CoRuNi₄Zn₂C₂ (space group I4/mmm) by PBEsol => formation enthalpy -0.1 eV per atom
Ca₃V₂O₈ (space group C2/m) by HLE16 (remark: doubtful) => hole effective mass m_h* harmonically averaged over directions 3.439 m₀
CrAg₄ (space group P-1), at the lattice parameters of CrPt₄ by PBEsol => avg. NN distance r_NN 2.717 Å, mean Ag-site bond distance (CN = 12) 2.737 Å
V₄Mo₃Ru₂ (space group P-3m1), P = 4 GPa by LDA => density of states within about 0.2 eV of the Fermi energy 0.721 states/eV per atom
RbPrS₂ (space group R-3m), +0.75% (0001) biaxial strain by PET-OMat-S (machine-learned potential) => volume 31 Å^3/atom [measured: unstrained RbPrS2 (R-3m): volume = 29.44 Å³/atom (293 K, diffraction)]
K2ZrTiO6 (space group Cm), -0.8% uniaxial strain along [100] by PBEsol (remark: doubtful) => hole effective mass m_h* harmonically averaged over directions 4.167 m₀
PtCuGaAl (space group F-43m) by r2SCAN => crystal density 10.66 g/cm^3, avg. NN distance r_NN 2.620 Å, lattice constant a 6.050 Å, mean Pt-site bond distance (CN = 8) 2.620 Å
Pb₃O₄ (space group Pbam), -0.5% (001) biaxial strain by optB88-vdW => average electron effective mass 0.51 m₀
TiTa₂Mo₅ (space group I4/mmm) by r2SCAN => lattice constant a 6.373 Å, c lattice constant 6.378 Å, crystal density 11.40 g/cm^3, avg. NN distance r_NN 2.760 Å, shortest Mo nearest-neighbour distance 2.760 Å, distance from Mo to its farthest first-shell neighbor 2.760 Å
Ni3CuAl6 (space group P3m1) by rMS-RPBEl => density of states within about 0.2 eV of the Fermi energy 0.232 states/eV per atom
tetragonal TiIr, ε_[001] = -0.8%, uniaxial by r2SCAN => mean transverse strain ε_trans 0.292 %
SnZnSe₂ (space group P3m1) by r²SCAN+D3(BJ) => lowest zone-center optical phonon frequency (negative if imaginary) 19.12 cm⁻¹
C6H16ClIN2Zn (space group C2/c), at 1 GPa by r²SCAN+D3(BJ) => lowest zone-center optical phonon frequency (negative if imaginary) 24.16 cm⁻¹
Nb₈In (space group I4/mmm) by PBEsol => volume 18 Å^3/atom
Au₂AsSe (space group R-3m), at the lattice parameters of Au₂SbSe by HSE12s => density of states within about 0.2 eV of the Fermi energy 0.403 states/eV per atom, avg. Fermi velocity v_F 7.769 10⁵ m/s
Li6UO6 (space group R-3m), +1% biaxial strain in the (0001) plane by r2SCAN => strain-induced change in total energy 1.335 meV per atom, ⟨σ_∥⟩ (tension positive) 1.848 GPa
Ti₂In₃ (space group P4/m) by LDA => density of states within about 0.2 eV of the Fermi energy 0.628 states/eV per atom
NaCuMnSe₂ (space group Cm), +1.6% (001) biaxial strain by PBEsol (remark: doubtful) => hole effective mass m_h* harmonically averaged over directions 0.350 m₀
Sc₄Sb₂SiP (space group P-3m1) by PBEsol => bulk elastic modulus 81 GPa
Lu₅CSe₄ (space group I4/m) by HSE06 => formation enthalpy -1.6 eV per atom
NpSO₅, isolated sheet by PBEsol => total magnetic moment per atom 0.1 μ_B/atom
CsOsBr₆ (space group R-3m) by PBEsol => total magnetic moment per atom 0.4 μ_B/atom
K2NiF4-type Ba₂SnO₄, under uniaxial strain of +2% in the [110] direction, other dimensions fixed by LDA => average electron effective mass 0.37 m₀
Ni₃Pt₄Cu (space group P4/mmm) by HSE03 => calculated E_g 0.0 eV
fluorite-type AuIn₂, under uniaxial strain of +1.5% in the [111] direction, other dimensions fixed by PET-MAD-S 1.6 (machine-learned potential) => strain-induced change in total energy 1.340 meV per atom, σ_uniaxial (tensile > 0) 1.194 GPa
Sc2FeAlC (space group P4/mmm), at 3 GPa by r2SCAN => relative volume change -2.168 %
FeSbO₄ (space group I4₁md), +1.2% (001) biaxial strain by HSE06 => lattice constant a 6.622 Å, c lattice constant 6.114 Å, crystal density 5.985 g/cm^3, avg. NN distance r_NN 1.970 Å, shortest Fe nearest-neighbour distance 1.980 Å, distance from Fe to its farthest first-shell neighbor 2.071 Å [measured: unstrained FeSbO4 (rutile, P42/mnm): density = 6 g/cm³ (powder)]
Co₂Au₅Si (space group Pbam) by HISS => density of states within about 0.4 eV of the Fermi energy 0.267 states/eV per atom, near-E_F spin polarization -16.07 %, maximum spin magnetic moment on a single atom 1.869 μ_B
NiMgAs (space group F-43m), at the lattice parameters of NiZnAs by r2SCAN => bulk elastic modulus 136 GPa
AgAu2InBi2 (space group P-4m2) by WC (remark: without LO-TO splitting) => highest optical phonon frequency at Γ 137 cm⁻¹
TiCo₄Cu (space group F-43m) by revTPSS (remark: doubtful: it includes the strain energy of another functional's geometry) => formation enthalpy -0.1 eV per atom
C₄H₁₂Cl₂CoN₂₀ (space group P4nc) by PET-OMat-S (machine-learned potential) => volume 10 Å^3/atom [measured: volume = 10.23 Å³/atom (153 K, diffraction)]